DFT results

r²SCAN+rVV10 predicts that Ca2SCl2 (space group P-3m1) has a volume of 25.4 Å³ per atom.
DFT-PBEsol gives Mg2RuH6 (space group Fm-3m) a volume of 7.9 Å³ per atom.
DFT-HSE06 predicts that PbSi4C (space group Imm2) (-1.2% uniaxial strain along [010]) has a volume of 19.0 Å³ per atom.
DFT-PBEsol gives In4P2NSb (space group P3m1) a volume of 24.7 Å³ per atom.
PET-OMAD-S (machine-learned potential) predicts that CdRh2Al (space group Fm-3m) has a volume of 14.6 Å³ per atom.
mBEEF predicts that LaInS3 (space group Pnma) has a volume of 23.8 Å³ per atom.
MS-B86bl gives NaYW2O8 (space group I-4) a volume of 13.2 Å³ per atom.
MS-PBEl gives Ga2AlN2As (space group P3m1) (remark: doubtful: the cell isn't fully relaxed) a volume of 14.5 Å³ per atom.
When La2O3 (Ia-3) is measured, the volume is 18.62 Å³/atom (diffraction). DFT-PBEsol predicts that hexagonal lanthanum(III) oxide (space group P-3m1) has a volume of 16.0 Å³ per atom.
DFT-PBEsol gives CuCd2GaSe4 (space group I-4) (-2.4% biaxial strain in the (110) plane) a volume of 23.9 Å³ per atom.
DFT-r2SCAN predicts that Ca3Sn2PbTe6 (space group C2/m) (-0.5% biaxial strain in the (001) plane) has a volume of 32.8 Å³ per atom.
Measurements on unstrained CoFe (Pm-3m) find a volume of 11.66 Å³/atom (diffraction). DFT-HSE06 predicts that B2 CoFe (+1.2% biaxial strain in the (110) plane) has a volume of 12.0 Å³ per atom.
DFT-PBEsol gives BaSr2CaTe4 (space group Cmmm) a volume of 36.3 Å³ per atom.
DFT-PBEsol gives BaAg2NbS4 (space group I222) a volume of 23.4 Å³ per atom.
SCAN+rVV10 predicts that TiTaCr4 (space group F-43m) (-2% biaxial strain in the (110) plane) has a volume of 12.9 Å³ per atom.
Experimentally, BaZnGe (P63/mmc) has a volume of 27.68 Å³/atom (diffraction). DFT-PBEsol predicts that BaZnGe (space group P63/mmc) has a volume of 26.6 Å³ per atom.
DFT-r2SCAN gives BeCu2SiSe4 (space group I-42m) a volume of 19.7 Å³ per atom.
mBEEF predicts that MgSc2HfO6 (space group R3) has a volume of 11.6 Å³ per atom.
MACE-MPA-0 (machine-learned potential) predicts that SrCaAg2Ni2Si4 (space group C222) has a volume of 18.0 Å³ per atom.
DFT-r2SCAN gives Ni4AgIn (space group Cmmm) a volume of 13.0 Å³ per atom.
DFT-r2SCAN predicts that BaPdInGa (space group R3m) has a volume of 27.0 Å³ per atom.
PET-OMat-S (machine-learned potential) gives LiTiPtAl (space group F-43m) a volume of 14.5 Å³ per atom.
DFT-r2SCAN gives CSi3 (space group P2/m) a volume of 15.0 Å³ per atom.
SevenNet-l3i5 (machine-learned potential) predicts that Ge2STe (space group Cm) (+0.5% biaxial strain in the (100) plane) (remark: doubtful: it relaxed to a cell whose proportions differ from the given one's by over 8%) has a volume of 25.1 Å³ per atom.
r²SCAN+D3(BJ)-ATM gives Th2NAsO (space group P3m1) a volume of 19.8 Å³ per atom.
DFT-HSE06 gives Cu2MnZrS4 (space group Fmm2) a volume of 20.9 Å³ per atom.
MS1 gives Ga3AlN2P2 (space group Cmm2) a volume of 15.5 Å³ per atom.
DFT-r2SCAN gives Hf3ZrC (space group Pm-3m) a volume of 19.0 Å³ per atom.
optB86b-vdW gives SnGe4Se4Te (space group R3m) a volume of 24.7 Å³ per atom.
DFT-r2SCAN gives CsLaTi2O6 (space group C2/m) a volume of 17.5 Å³ per atom.
In the lab, BaTe (Fm-3m) shows a volume of 42.62 Å³/atom (diffraction). DFT-PBEsol gives CsCl-type barium monotelluride a volume of 36.0 Å³ per atom.
DFT-r2SCAN predicts that Cd2HgS2Te (space group I-4m2) has a volume of 28.6 Å³ per atom.